With GGA-PBEsol, we obtain for tetragonal Ni3Mn [I4/mmm, tetragonal] a heat of formation of -0.06 eV atom⁻¹.
Calculations on monoclinic InB3P3As [Cm, monoclinic] (-0.5% biaxial strain parallel to (001)) with HSE06 (remark: doubtful) yield a computed band gap Eg of 0.41 eV.
Calculations on VTaSiC3 [P3m1] (-1% uniaxial strain along [1-100]) with GGA-PBEsol yield a density of electronic states g(E) within roughly 0.2 eV on either side of the Fermi level of 0.465 states/eV per atom, a strain energy of 1.113 meV atom⁻¹ and a uniaxial normal stress (compression negative) of -2.862 GPa.
With r²SCAN, we obtain for orthorhombic In3Sc4Se [Cmmm, orthorhombic] a density of electronic states g(E) within roughly 0.2 eV on either side of the Fermi level of 0.643 states/eV per atom.
With GAM, we obtain for TiSi3VC5 [P3m1] a density of electronic states g(E) within roughly 0.2 eV on either side of the Fermi level of 0.348 states/eV per atom.
With HSE06, we obtain for rhombohedral CdZnCsBO3Cl2 [R3, rhombohedral] (at a pressure of 0.5 GPa) a volume change of -1.898 %.
Calculations on monoclinic TaZrSc2N4 [P2/m, monoclinic] ([001] axis strained by +2.25%, remaining dimensions unchanged) with r²SCAN yield a density of electronic states g(E) within roughly 0.2 eV on either side of the Fermi level of 0.274 states/eV per atom, a strain energy of 7.801 meV atom⁻¹ and a uniaxial normal stress (compression negative) of 9.997 GPa.
With r²SCAN, we obtain for trigonal TiNi [P-3, trigonal] (+3.38% [0001]/[1-100] shear strain) a mean nearest-neighbor separation of 2.463 Å, a minimum distance from Ti to its nearest neighbors of 2.388 Å and a maximum first-shell bond length around titanium of 3.265 Å.
With r²SCAN, we obtain for orthorhombic InAu4Sb3 [Cmmm, orthorhombic] a heat of formation of -0.08 eV atom⁻¹.
With HSE06, we obtain for tetragonal Sn2STe [P4/mmm, tetragonal] (using the Pb2STe cell parameters) a computed band gap Eg of 0.25 eV.
Calculations on trigonal Pt2SnS3Se3 [P3m1, trigonal] (-2.4% biaxial strain parallel to (0001)) with HSE06+D3 (remark: doubtful: two programs disagree under rVV10) yield a hole conductivity effective mass (directional harmonic mean) of 0.574 m_0.
With rev-vdW-DF2, we obtain for orthorhombic TiBr2I2 [Cmmm, orthorhombic] a heat of formation of -1.24 eV atom⁻¹.
With LDA, we obtain for rhombohedral Al3ScN4 [R3m, rhombohedral] (under biaxial strain of -2.25% in the (11-20) plane, other dimensions fixed) a conduction-band effective mass of 0.98 m_0.
With rev-vdW-DF2, we obtain for trigonal AlSbSe2Te [P3m1, trigonal] a minimum optical phonon frequency ω_min at the Γ point (imaginary modes negative) of 51.23 cm⁻¹.
Calculations on AuCu3-type Al3Pu (+3% biaxial strain parallel to (001)) with r2SCAN+SOC yield a density of electronic states g(E) within roughly 0.4 eV on either side of the Fermi level of 0.957 states/eV per atom, a largest atomic spin magnetic moment of 4.972 μ_B and a largest orbital moment magnitude on any atom of 1.538 μ_B.
With HSE06, we obtain for Ba3SrTaNbO9 [P3m1] an average volume per atom of 15.6 Å3/atom.
With r²SCAN, we obtain for rhombohedral BiPbCa2O6 [R3, rhombohedral] (remark: doubtful: two programs disagree under PBEsol) an index of refraction at 589 nm of 2.298 and an extinction coefficient κ (λ = 589 nm) of 0.358.
Calculations on C9H5N [P-1] with LC-ωPBE yield a computed lowest direct band-gap energy E_dir of 9.150 eV.
Calculations on tetragonal Pb2NiCoZr2 [P-4m2, tetragonal] with HSE06 yield a computed band gap Eg of 0.00 eV.
Calculations on monoclinic Pt2Ta3ZrGe4 [Cm, monoclinic] (+0.5% [001] uniaxial strain) with GGA-PBEsol yield an average volume per atom of 16.6 Å3/atom.
With MS-B86bl, we obtain for tetragonal Bi2Ba5OSe [P4/mmm, tetragonal] an average volume per atom of 38.8 Å3/atom.
Experimentally, unstrained Ca2SnO4 (Pbam) has a volume of 13.02 Å³/atom (diffraction). With HSE06, we obtain for Ca2SnO4 [Pbam] (+1.5% biaxial strain in the (010) plane) an average volume per atom of 13.3 Å3/atom.
With TM, we obtain for LuIn2Ga2N5 [Immm] a computed lowest direct band-gap energy E_dir of 0.721 eV.
With GGA-PBEsol, we obtain for rhombohedral Sn2CoMn3V2 [R3m, rhombohedral] (remark: doubtful: the average over energy may be far from the value at the Fermi level itself, and can even change the other way) a density of electronic states g(E) within roughly 0.2 eV on either side of the Fermi level of 0.448 states/eV per atom.